| Compound | Symmetry | Case | Theory | Result | experiment |
|---|---|---|---|---|---|
| UGe2 | Cmmm | +3% biaxial strain in the (100) plane | SOGGA11 | density of states within about 0.2 eV of the Fermi energy 1.713 states/eV per atom; spin polarisation of the electronic states near the Fermi level 58.04 %; max. atomic spin moment ms 1.537 Bohr magnetons | unstrained UGe2 (Cmmm): ordered moment 1.42 μB (for U) |
| Sc4Ag2InAl | R-3m | - | BEEF-vdW | density of states within about 0.2 eV of the Fermi energy 0.888 states/eV per atom | - |